crystal, symmetry, case, theory, remark, result, lab value
orthorhombic MnNiF4, "Cmmm, #65", +2% equibiaxial strain in (001), PET-OMat-S (machine-learned potential), -, volume 13 Å³/atom, -
4H-PbI2, P63mc, -, GW (G0W0@PBE), -, computed band gap 3.0 eV, "PbI2 (P63mc): band gap = 2.49 eV (nanostructure, 27 nm, 4 K, band-edge exciton photoluminescence peak wavelength)"
orthorhombic Ru7Co, "Pmmm, #47", +1.6% equibiaxial strain in (001), SevenNet-l3i5 (machine-learned potential), -, volume 14 Å³/atom, -
SnPtTe4, P2/m, -2% biaxial strain in the (010) plane, rev-vdW-DF2, -, volume 27 Å³/atom, -
tetragonal MgSn3Cd2O6, "P4mm, #99", 4.5 GPa, PBE+D3(BJ), -, change in volume -9.807 %, -
rhombohedral TiBiFe2O6, "R3, #146", -0.75% [11-20] uniaxial strain, PBE, "doubtful: the cells may differ in a second way, such as a distortion that only some of them made, so their differences needn't come from the stated change", lattice constant c 14.46 Å; density 6.532 g/cm³; mean distance to the nearest neighbour 1.979 Å; shortest distance from O to its first shell of neighbours 1.903 Å; longest distance from O to its first shell of neighbours 2.303 Å; mean transverse strain 0.446 %, -
monoclinic ordered Mg0.25Zn0.75O, "Pm, #6", 2 GPa, PBE, -, volume 12 Å³/atom, -
MoS2, -, "sheet, -0.8% uniaxial strain in its plane, at right angles to a shortest lattice vector", LDA, -, ionization energy 6.0 eV, -
rock-salt MgSe, Fm-3m, -, r2SCAN+D3(BJ), -, computed band gap 2.5 eV, "MgSe (zincblende, F-43m): band gap = 4.0 eV"
tetragonal barium peroxide, -, "+3% strain along [110], no Poisson relaxation", PBE, -, "hole mass (harmonic mean over directions) 2.792 m_e; energy relative to the unstrained cell 5.541 meV/atom; uniaxial stress, positive in tension 3.255 GPa", -
hexagonal VSiC2, "P63mc, #186", at the lattice parameters of TaSiC2, PBEsol, -, density of states within about 0.2 eV of the Fermi level 0.587 states/eV per atom, -
trigonal TaWMoN3, "P3m1, #156", -, PBEsol, -, volume 10 Å³/atom, -
cubic MnPtSb, "F-43m, #216", -, LDA, -, net moment 1.3 μB/atom, "saturation moment per atom = 1.373 μB (half-Heusler, MgAgAs-type C1b, single crystal, 2 K, SQUID-VSM magnetometry)"
rhombohedral InAlO3, "R32, #155", at the lattice parameters of GaAlO3, PBE, -, mean distance to the nearest neighbour 1.892 Å; mean distance from the In site to its 6 nearest neighbours 2.101 Å, -
orthorhombic Bi2TiFeO6, "Amm2, #38", -3% equibiaxial strain in (001), PBE, -, net moment 0.4 μB/atom, -
rhombohedral LuAuPF, "R3m, #160", -, r²SCAN, -, computed band gap 0.0 eV, -
half-Heusler MnAuSb, -, at the lattice parameters of MnPtSb, PBEsol, -, net moment 1.5 μB/atom, -
trigonal Al2CS, "P3m1, #156", -0.8% equibiaxial strain in (11-20), HSE06, -, computed band gap 2.4 eV, -
zincblende Sn0.5Ge0.5, -, -, PBEsol, -, bulk modulus 45 GPa, -
hexagonal Ni2NBr, "P-6m2, #187", 10 GPa, PBEsol, -, density 7.720 g/cm³; mean distance to the nearest neighbour 2.161 Å; mean distance from the N site to its 6 nearest neighbours 2.025 Å, -
GeSi3O8, C2, -, MACE-MPA-0 (machine-learned potential), -, volume 16 Å³/atom, -
rutile GeO2, P42/mnm, -1% uniaxial strain along [100], MACE-MPA-0 (machine-learned potential), -, volume 10 Å³/atom, unstrained GeO2 (P42/mnm): volume = 9.22 Å³/atom (diffraction)
fluorite cadmium(II) fluoride, "Fm-3m, #225", "biaxially strained by +2% in the (111) plane, cell otherwise fixed", PBE0@PBE, -, computed band gap 5.6 eV, unstrained CdF2 (Fm-3m): band gap = 8.0 eV (approximate)
cubic Li3YBr6 (lithium yttrium bromide), "Fm-3m, #225", -, MS2, doubtful: it includes the strain energy of another functional's geometry, energy of formation -1.6 eV/atom, -
cubic perovskite BaNbO3, "Pm-3m, #221", -, r²SCAN, -, density of states within about 0.2 eV of the Fermi level 0.248 states/eV per atom, -
tetragonal ordered Cd0.5Hg0.5Se, "P-4m2, #115", -, PBEsol, -, bulk modulus 52 GPa, -
orthorhombic ZrNb3, "Cmmm, #65", -, ADP (force field), doubtful: it relaxed to a cell whose proportions differ from the given one's by over 8%, volume 19 Å³/atom, -
Ba3Ti2ZrO9, Cmmm, -, r2SCAN+rVV10, doubtful: it includes the strain energy of another functional's geometry, energy of formation -3.6 eV/atom, -
rhombohedral ordered GaP0.6As0.4, "R3m, #160", "biaxially strained by -2.25% in the (0001) plane, cell otherwise fixed", vdW-DF2, doubtful: the gap is so narrow that the bands may be crossed or inverted, computed band gap 0.1 eV, "unstrained GaP0.6As0.4 (alloy, F-43m): band gap = 2.1 eV (300 K)"
trigonal ordered Hg0.375Zn0.625S, "P3m1, #156", -, PBE, -, hole mass (harmonic mean over directions) 0.315 m_e, -
hexagonal GaAgO2, "P63/mmc, #194", at the lattice parameters of ScAgO2, HSE03, -, computed band gap 1.3 eV, "unstrained GaAgO2 (β, cristobalite type): band gap = 2.18 eV"
orthorhombic In (indium), "Pmmn, #59", 1 GPa, vdW-DF2, -, density of states within about 0.4 eV of the Fermi level 0.601 states/eV per atom; enthalpy relative to the Pm-3m structure -48.77 meV/atom, -